Computed values

## zircon-type YAsO4
mBEEF results
volume: 13.3 Å³ per atom
measured: volume 12.40 Å³/atom (diffraction)